{"compound": "tetragonal Pb2CuZnO4", "space_group": "P4/mmm", "method": "hybrid DFT (HSE06)", "computed energy gap [eV]": 0.00}
{"compound": "orthorhombic CoAl", "space_group": "Pmmn", "method": "DFT (LDA)", "near-Fermi-level density of states (DOS, window half-width ≈ 0.2 eV) [states/eV per atom]": 0.875, "average band velocity magnitude at EF [10⁵ m/s]": 2.060, "largest single-site spin moment (m_max) [Bohr magnetons]": 0.000}
{"compound": "KNaSnPbBr6", "space_group": "R3", "method": "TASK", "hole effective mass (harmonic mean over directions) [mₑ]": 0.549}
{"compound": "tetragonal ZrNbN2", "space_group": "P4/mmm", "system": "under +3.38% shear between [110] and [001]", "method": "optB88-vdW", "minimum optical phonon frequency ω_min at the Γ point (imaginary modes negative) [cm^-1]": 151.6}
{"compound": "orthorhombic ordered Rb0.5K0.5Sr0.75Ca0.25As", "space_group": "Fmm2", "method": "hybrid DFT (HSE06)", "computed energy gap [eV]": 1.52}
{"compound": "WC-type NbN", "space_group": "P-6m2", "measured": "volume = 10.44 Å³/atom (diffraction)", "method": "DFT (LDA)", "cell volume per atom [Å³/atom]": 10.7}
{"compound": "monoclinic MnSnS4", "space_group": "P2/m", "method": "vdW-DF-C09", "remark": "doubtful: it includes the strain energy of another functional's geometry", "E_form [eV/atom]": -0.72}
{"compound": "trigonal Sc6O", "space_group": "P-31m", "system": "ε_[0001] = -3%, uniaxial", "method": "DFT (r2SCAN)", "mean lateral strain ε_lat [%]": 0.643}
{"compound": "orthorhombic ordered CaSi0.5Ge0.5O3", "space_group": "Pmc2_1", "method": "DFT (r2SCAN)", "minimum optical phonon frequency ω_min at the Γ point (imaginary modes negative) [cm^-1]": 53.13, "average high-frequency dielectric constant": 3.029, "long-wavelength refractive index n∞ averaged over polarisation directions": 1.740}
{"compound": "monoclinic In3S2", "space_group": "C2/m", "method": "N12", "cell volume per atom [Å³/atom]": 24.2}
{"compound": "t-ZrO2", "system": "ε_[001] = -2%, uniaxial", "measured": "unstrained ZrO2 (P42/nmc): volume = 11.13 Å³/atom (diffraction)", "method": "rigid-ion Morse (force field)", "remark": "doubtful", "cell volume per atom [Å³/atom]": 10.9}
{"compound": "hexagonal La2TeSeH2", "space_group": "P-6m2", "method": "DFT (r2SCAN)", "E_form [eV/atom]": -1.61}
{"compound": "CaIrO3-type MgGeO3", "system": "ε_[010] = +1.5%, uniaxial", "measured": "unstrained MgGeO3 (phase not stated): refractive index = 1.741 (at 589 nm, least principal value)", "method": "DFT (r2SCAN)", "minimum optical phonon frequency ω_min at the Γ point (imaginary modes negative) [cm^-1]": 121.5, "average high-frequency dielectric constant": 3.654, "long-wavelength refractive index n∞ averaged over polarisation directions": 1.912}
{"compound": "cubic Ag3SbO4", "space_group": "P-43n", "method": "DFT (r2SCAN)", "cell volume per atom [Å³/atom]": 15.4}
{"compound": "CoSb2-type IrN2", "system": "ε_[100] = -0.75%, uniaxial", "method": "PET-OMat-S (machine-learned potential)", "remark": "without LO-TO splitting", "maximum zone-center phonon frequency (no LO-TO splitting) [cm^-1]": 853}
{"compound": "rhombohedral ordered Cd0.4Mg0.6S0.4Te0.6", "space_group": "R3m", "system": "under biaxial strain of +2% in the (0001) plane", "method": "DFT (r2SCAN)", "minimum optical phonon frequency ω_min at the Γ point (imaginary modes negative) [cm^-1]": 25.48}
{"compound": "tetragonal Hf2Ge", "space_group": "I4/mcm", "system": "ε_[110] = -0.5%, uniaxial", "method": "PET-MAD-S 1.6 (machine-learned potential)", "minimum optical phonon frequency ω_min at the Γ point (imaginary modes negative) [cm^-1]": 81.63}
{"compound": "trigonal LiGeP", "space_group": "P3m1", "method": "vdW-DF3-opt1", "hole effective mass (harmonic mean over directions) [mₑ]": 0.513}
{"compound": "rhombohedral MgO", "space_group": "R3m", "measured": "MgO (Fm-3m): band gap = 7.83 eV", "method": "BEEF-vdW", "computed direct band gap [eV]": 3.602}
{"compound": "ScCu5", "space_group": "F-43m", "method": "DFT-PBEsol", "near-Fermi-level density of states (DOS, window half-width ≈ 0.2 eV) [states/eV per atom]": 0.598, "G_VRH [GPa]": 50.07, "Hill Young's modulus EH [GPa]": 134.2, "c11 [GPa]": 200.0, "c12 [GPa]": 109.6, "c44 [GPa]": 53.61}
{"compound": "orthorhombic MnO", "space_group": "Cmc2_1", "system": "under biaxial strain of -2% in the (001) plane", "method": "r2SCAN+rVV10", "net spin moment [μ_B/atom]": 0.00}
{"compound": "monoclinic Cd3NCl2I", "space_group": "Pm", "method": "rVV10", "E_form [eV/atom]": -0.56}
{"compound": "cubic InSnSb", "space_group": "F-43m", "method": "DFT (LDA)", "E_form [eV/atom]": 0.16}
{"compound": "orthorhombic SnCSi", "space_group": "Imm2", "system": "under biaxial strain of +2.4% in the (001) plane", "method": "hybrid DFT (HSE06)", "near-Fermi-level density of states (DOS, window half-width ≈ 0.2 eV) [states/eV per atom]": 0.090, "E_strain [meV atom⁻¹]": 10.36, "mean biaxial stress (tension positive) [GPa]": 3.947}
{"compound": "trigonal HfW2AlN4", "space_group": "P3m1", "method": "r2SCAN+SOC", "near-Fermi-level density of states (DOS, window half-width ≈ 0.2 eV) [states/eV per atom]": 0.535}
{"compound": "NbMoGe4", "space_group": "C2/m", "method": "DFT (LDA)", "near-Fermi-level density of states (DOS, window half-width ≈ 0.2 eV) [states/eV per atom]": 0.321}
{"compound": "IrNi2ZnB", "space_group": "P4/mmm", "method": "hybrid DFT (HSE06)", "c33 [GPa]": 528.4, "c44 [GPa]": 77.07, "ν (Hill average)": 0.313, "longitudinal acoustic velocity (polycrystalline average) [km s⁻¹]": 5.433, "isotropic aggregate VS [km s⁻¹]": 2.837, "Debye temperature derived from elastic moduli [K]": 416.8}
{"compound": "tetragonal BaSrSbF", "space_group": "P4/nmm", "method": "DFT (r2SCAN)", "E_form [eV/atom]": -2.23}
{"compound": "orthorhombic YLuCo2C2", "space_group": "Fmmm", "method": "rev-vdW-DF2", "remark": "doubtful: it includes the strain energy of another functional's geometry", "E_form [eV/atom]": -0.40}
{"compound": "orthorhombic Al3PAs2", "space_group": "Imm2", "system": "under biaxial strain of +1.5% in the (001) plane", "method": "DFT (r2SCAN)", "cell volume per atom [Å³/atom]": 22.4}
{"compound": "rhombohedral Ca2BiSbO6", "space_group": "R-3", "method": "r2SCAN+D3(BJ)-ATM", "remark": "doubtful", "hole effective mass (harmonic mean over directions) [mₑ]": 1.725}
{"compound": "rhombohedral NaRuF6", "space_group": "R-3", "method": "MS1", "largest single-site spin moment (m_max) [Bohr magnetons]": 2.170}